Computed values

| Formula | Symmetry | Case | Theory | Remark | Result | lab value |
|---|---|---|---|---|---|---|
| ordered MgSn0.5Si0.5N2 | I-4, no. 82 | point defect S_N, 6.25% S-doped | PBEsol | - | calculated maximum bandgap in the neighbourhood of the Fermi energy 1.698 eV; calculated energy gap between occupied and unoccupied states 0.000 eV | - |
| lithium cobaltate (LiCoO2) | P6_3mc, no. 186 | - | PBE | - | volume 8.3 Å^3/atom | LiCoO2 (R-3m): volume = 8.06 Å³/atom (diffraction) |
| LiNa2O4Sb | P-6m2, no. 187 | neutral point defect Na_Li, biaxially strained by -1% in the (0001) plane (ordered-cell indices), supercell of 32 atoms, chemical potentials of the pure elements | SevenNet-0 (machine-learned potential) | - | defect formation enthalpy ΔH_f 0.83 eV | - |
| orthorhombic PtSi | Pnma | Pd substituting for Pt, 1 in 16 | SevenNet-0 (machine-learned potential) | - | substitution energy 0.21 eV | - |
| α-titanous chloride | R-3, no. 148 | free-standing 2D crystal, 2-layer | LDA | - | DOS near E_F (about ±0.2 eV) 0.802 states/eV per atom; spin polarisation of the electronic states near the Fermi level 99.88 %; highest spin moment of any atom 1.034 μB | - |
| tin(IV) oxide (SnO2) | P3_121, no. 152 | (10-10) surface, t_film = 10.6 Å | PBEsol | - | EA 6.40 eV | SnO2 (P42/mnm): electron affinity = 5 eV |
| antimony sulfide bromide (SbSBr) | Pnma, no. 62 | neutral point defect V_Br, 24-atom cell, μ_i = μ_i(pure element) | LDA | doubtful: it includes the strain energy of another functional's geometry | defect formation enthalpy ΔH_f 2.75 eV | - |
| tetragonal tungstic oxide | P4/ncc, no. 130 | neutral point defect V_O (next to 1 W), 32-atom supercell, W-rich conditions | r²SCAN | - | defect formation enthalpy ΔH_f 0.57 eV | - |
| Al3C4Si2Ti3 | P3m1, no. 156 | neutral point defect V_Si (site 2 of 2), 48-atom supercell | PBEsol | - | mean radial displacement of the defect's first coordination shell (positive outward) 0.013 Å; largest host-atom relaxation distance 0.207 Å | - |
| elemental bismuth (Bi) | - | film, in (11-20) orientation,, ~9 Å thick, outermost Bi replaced by Sb | PBEsol | - | calculated energy gap 0.00 eV | - |
| Zr2CSe | R-3m | (11-20) surface, 5.2 Å film | PBEsol | - | average nearest-neighbor distance 2.377 Å; height difference between the highest and lowest nuclei in the film 4.088 Å; min. internuclear distance 2.212 Å | - |
| ordered Ni2Ge0.25Si0.75 | Pm, no. 6 | - | PBE | - | average nearest-neighbor distance around Ni (CN = 13) 2.576 Å | - |